Calculated properties

alpha-GeTe, biaxially strained by -2% in the (0001) plane by r²SCAN -> average volume per atom 27.5 Å^3/atom; vs experimental value: unstrained GeTe (Fm-3m): volume = 26.81 Å³/atom (diffraction)
cubic TiMo3 (Pm-3n) by PBEsol -> calculated density 8.984 g/cm3, avg. NN distance r_NN 2.568 Å, lattice parameter a 4.988 Å, mean distance between the titanium site and the 12 closest atoms 2.788 Å
infinite-layer CuCaO2, at 20 GPa by PBEsol -> frequency of the lowest Γ-point optical mode (negative values denote imaginary frequencies) 153.8 cm⁻¹, phonon-limited basal-plane resistivity at 300 K 2.769 μΩ-cm, phonon-limited resistivity along the c axis at 300 K 99.03 μΩ-cm, EPC constant λ 0.093, electron mean free path λ (300 K) 42.86 nm
rhombohedral BaCO3 (R3m), +4.5% [0001] uniaxial strain by HSE06@PBE -> calculated electronic band gap 6.33 eV
zinc blende InP, at 6 GPa by LDA -> electron effective mass m* 0.07 m₀; vs experimental value: InP (zincblende, F-43m) at ambient pressure: electron mass = 0.077 m_e (300 K)
tetragonal HfSiC2 (P-4m2), biaxially strained by -1% in the (001) plane by PBEsol -> bulk elastic modulus 183 GPa
hcp Ti, at 3 GPa by optB88-vdW (remark: doubtful) -> average electron speed at the Fermi level 2.580 10⁵ m/s
orthorhombic AlIn2NP2 (Imm2) by PBEsol -> calculated density 4.706 g/cm3, avg. NN distance r_NN 2.272 Å, lattice parameter a 3.753 Å, cell length b 3.935 Å, c-axis lattice parameter 15.89 Å, mean distance between the indium site and the 4 closest atoms 2.431 Å